Calculated properties

| Formula | Symmetry | System | Method | Remark | Result | experiment |
|---|---|---|---|---|---|---|
| Ni5Al3 | Cmmm | Mn substituting for Ni (next to 4 Al and 8 Ni), 1 in 20 | DFT (r2SCAN) | - | density of electronic states g(E) within roughly 0.4 eV on either side of the Fermi level 0.476 states/eV per atom; spin polarisation near the Fermi level -2.35 %; net μ_spin per cell 4.705 μ_B; max. atomic spin moment ms 3.583 μ_B | - |
| Mo2GaC MAX phase | - | S_{C} center, sublattice concentration 1/8 | hybrid DFT (HSE06) | - | density of electronic states g(E) within roughly 0.4 eV on either side of the Fermi level 0.386 states/eV per atom | - |
| ordered Mg0.5Cd0.5S0.5Se0.5 | P4/mmm, No. 123 | Zn_{Mg} center, sublattice concentration 1/8 | DFT (r2SCAN) | - | density of electronic states g(E) within roughly 0.4 eV on either side of the Fermi level 0.077 states/eV per atom | - |
| Cu6ZnO8 | Fm-3m, No. 225 | Al_{Zn} center, sublattice concentration 1/4 | DFT (PBEsol) | - | density of electronic states g(E) within roughly 0.4 eV on either side of the Fermi level 0.459 states/eV per atom | - |
| SrInBi2 | P4/mmm, No. 123 | neutral O_{i} center, periodic cell with 32 atoms | r2SCAN+D4 | - | density of electronic states g(E) within roughly 0.4 eV on either side of the Fermi level 0.432 states/eV per atom | - |
| Sr2NiCuAs2 | P-6m2, No. 187 | neutral C_{i} center, periodic cell with 24 atoms | rVV10 | doubtful | density of electronic states g(E) within roughly 0.4 eV on either side of the Fermi level 0.358 states/eV per atom | - |
| ordered Hf0.75Zr0.25S1.25Te0.75 | P3m1, No. 156 | neutral Te_{S} center (site 1 of 5), periodic cell with 48 atoms | r2SCAN+D3(BJ) | - | density of electronic states g(E) within roughly 0.4 eV on either side of the Fermi level 0.198 states/eV per atom | - |
| Nb14ZnSn | P4/mmm, No. 123 | W_{Nb} center (site 1 of 5), sublattice concentration 1/28 | DFT (PBEsol) | - | density of electronic states g(E) within roughly 0.4 eV on either side of the Fermi level 1.015 states/eV per atom | - |
| Hf6Rh8NiPt | I4/mmm, No. 139 | - | r2SCAN-L | - | density of electronic states g(E) within roughly 0.4 eV on either side of the Fermi level 0.518 states/eV per atom | - |
| NbW2Mo2S10 | Cm, No. 8 | - | HSE06+D3(BJ) | - | density of electronic states g(E) within roughly 0.4 eV on either side of the Fermi level 0.169 states/eV per atom | - |
| Cr5MnSi2 | P-4m2 | neutral Si-on-Cr antisite (site 2 of 2), 32-atom cell | DFT (r2SCAN) | - | density of electronic states g(E) within roughly 0.4 eV on either side of the Fermi level 0.728 states/eV per atom | - |
| HfZrSn | Pnma | - | hybrid DFT (HSE06) | - | density of electronic states g(E) within roughly 0.4 eV on either side of the Fermi level 0.617 states/eV per atom | - |
| cubic Laves phase NbCr2 | - | Sn_{Nb} center, sublattice concentration 1/8 | DFT (LDA) | - | density of electronic states g(E) within roughly 0.4 eV on either side of the Fermi level 0.990 states/eV per atom | - |
| ordered Hf0.2Zr0.2Ti0.6N | R3m, No. 160 | neutral H_{i} center, periodic cell with 40 atoms | DFT (r2SCAN) | - | density of electronic states g(E) within roughly 0.4 eV on either side of the Fermi level 0.365 states/eV per atom | - |
| Ta4Nb2VC7 | R3m | Si substituting for C (site 6 of 7), 4.76% Si | hybrid DFT (HSE06) | - | density of electronic states g(E) within roughly 0.4 eV on either side of the Fermi level 0.290 states/eV per atom | - |
| CaY2SnN | P4/mmm, No. 123 | neutral Ca_{Y} center, periodic cell with 30 atoms | DFT (PBEsol) | - | density of electronic states g(E) within roughly 0.4 eV on either side of the Fermi level 0.376 states/eV per atom | - |
| CdI2-type TiTe2 | - | vanadium incorporated on the Ti sublattice, sublattice concentration 1/9 | r2SCAN+D3(BJ) | - | density of electronic states g(E) within roughly 0.4 eV on either side of the Fermi level 0.432 states/eV per atom; spin polarisation near the Fermi level 20.69 %; net μ_spin per cell 2.179 μ_B; max. atomic spin moment ms 1.969 μ_B | - |
| Sc3Zn4Sn2 | P-62m, No. 189 | - | PBEsol+SOC | - | density of electronic states g(E) within roughly 0.4 eV on either side of the Fermi level 0.470 states/eV per atom | - |
| Mn2Fe4PdNi5 | P2/m, No. 10 | neutral v_{Fe} center (next to 2 Fe, 2 Mn and 8 Ni), periodic cell with 24 atoms | DFT (r2SCAN) | doubtful: it relaxed to a cell whose proportions differ from the given one's by over 8% | density of electronic states g(E) within roughly 0.4 eV on either side of the Fermi level 0.528 states/eV per atom; spin polarisation near the Fermi level -42.76 %; net μ_spin per cell 44.77 μ_B; max. atomic spin moment ms 3.907 μ_B | - |
| Sr3Zn3Al | P-1, No. 2 | neutral v_{Sr} center (15-fold site), periodic cell with 28 atoms | rev-vdW-DF2 | - | density of electronic states g(E) within roughly 0.4 eV on either side of the Fermi level 0.693 states/eV per atom | - |
| Pt13Ag3 | P-6m2, No. 187 | Ir_{Pt} center (next to 2 Ag and 10 Pt), sublattice concentration 1/26 | DFT (r2SCAN) | - | density of electronic states g(E) within roughly 0.4 eV on either side of the Fermi level 1.008 states/eV per atom | - |
| Sc3Te2S2 | P-1, No. 2 | - | DFT (PBEsol) | - | density of electronic states g(E) within roughly 0.4 eV on either side of the Fermi level 0.323 states/eV per atom | - |
| L12 Ni3Ge | - | - | DFT (r2SCAN) | - | density of electronic states g(E) within roughly 0.4 eV on either side of the Fermi level 0.649 states/eV per atom; polycrystalline shear modulus in the Voigt-Reuss-Hill approximation 97.17 GPa; Hill-averaged Young's modulus 253.1 GPa; elastic tensor component C11 308.1 GPa; elastic tensor component C12 166.1 GPa; elastic tensor component C44 119.8 GPa | C11 = 263 GPa (single crystal), C12 = 143 GPa (single crystal), C44 = 103 GPa (single crystal) |
| Ba3ZrCr2O9 | P-3m1, No. 164 | neutral v_{O} center (next to 2 Cr), periodic cell with 30 atoms | DFT (r2SCAN) | - | density of electronic states g(E) within roughly 0.4 eV on either side of the Fermi level 0.304 states/eV per atom; spin polarisation near the Fermi level 100 %; net μ_spin per cell 10 μ_B; max. atomic spin moment ms 2.165 μ_B | - |